First-principles data

Ge₄S₂SeTe (#8), uniaxial [001] strain of +3%, laterally clamped by HSE06@PBE → theoretical E_gap 0.5 eV
CuCo₂Ni (#25), +3.38% [100]/[001] shear strain by DFT (PBE) (remark: doubtful) → shearing stress (τ) 2.417 GPa
Mg2Cd2SeTe3 (Fmm2), +1.6% biaxial strain in the (001) plane by DFT (PBEsol) (remark: doubtful) → static dielectric constant 10
ReSSe (#187) by r2SCAN meta-GGA (remark: doubtful: it includes the strain energy of another functional's geometry) → E_f -0.2 eV/atom
ZrSn3S8, sheet by DFT (PBEsol) → CBM depth below vacuum 6.0 eV
MoReS₄ (#160), under 1.5 GPa pressure by DFT (PBE) → theoretical E_gap 0.0 eV
BaPbTi₂O₆ (#123) by DFT (PBE) → mass density 6.951 g/cm^3, avg. NN distance rNN 2.165 Å, unit-cell edge length a 5.658 Å, cell parameter along the c axis 4.002 Å, average Pb-site bond length (12 nearest neighbors) 2.824 Å
CaZn₂N₂ (#164), lattice parameters set to SrZn₂N₂ values by DFT (PBE) (remark: doubtful: the gap is so narrow that the bands may be inverted) → electron effective mass 0.05 m_e
hafnium germanate (#125) by SCAN (remark: doubtful: it includes the strain energy of another functional's geometry) → E_f -2.8 eV/atom
Fe₂Co₂PtNi₃ (#99), -3% strain applied along the [001] axis by DFT (PBE) → average transverse strain 1.193 %
hafnium silicate (#216), (111) plane strained biaxially by +2%, remaining dimensions unchanged by DFT (PBE) → avg. NN distance rNN 1.704 Å, shortest bond length from O to its first coordination sphere 1.653 Å, d_max from O to its first coordination shell 1.655 Å
bismuth telluride, freestanding sheet by PET-OMat-S (machine-learned potential) → average in-plane Young's modulus of the sheet 41.53 N/m
Ga2InN3 (P-3m1) by MACE-MPA-0 (machine-learned potential) → volume per atom 11 Å^3/atom
Zn₂PCl (#156), (0001) in-plane biaxial strain of -2.4% by DFT-LDA → volume per atom 20 Å^3/atom
B2 LiMg (Pm-3m) by PET-OMAD-S (machine-learned potential) (remark: without LO-TO splitting) → top zone-centre optical mode 322 1/cm
Sn3Ge3N8 (R3) by vdW-DF-C09 → E_f 0.0 eV/atom
RuWMo₂ (#225) by DFT (PBE) → bulk modulus B 274 GPa
Nb₃Ru₆Co₂Ni (#25), under 8 GPa pressure by DFT (PBE) → d_max from Ru to its first coordination shell 2.740 Å, relative volume variation -2.907 %
hcp Ir (P63/mmc) by r2SCAN meta-GGA → volume per atom 14 Å^3/atom [experiment: Ir (Fm-3m): volume = 14.15 Å³/atom (diffraction)]
Ge₂Ga₂S₅ (#164) by DFT (PBE) → electronic density of states near the Fermi level (within about 0.2 eV) 0.081 states/eV per atom
Hg₃STe₂ (#156) by DFT (PBEsol) (remark: without LO-TO splitting) → top zone-centre optical mode 232 1/cm
CdZn₄S₄Te (#160) by Stillinger-Weber (force field) → volume per atom 23 Å^3/atom
BaPb₃ (#166), -1% strain applied along the [0001] axis by PET-MAD-S 1.6 (machine-learned potential) → strain-induced change in total energy 0.466 meV/atom, uniaxial stress (tension positive) -0.443 GPa
gamma-stannous fluoride by DFT (PBEsol) → energy relative to the P212121 phase -0.14 meV/atom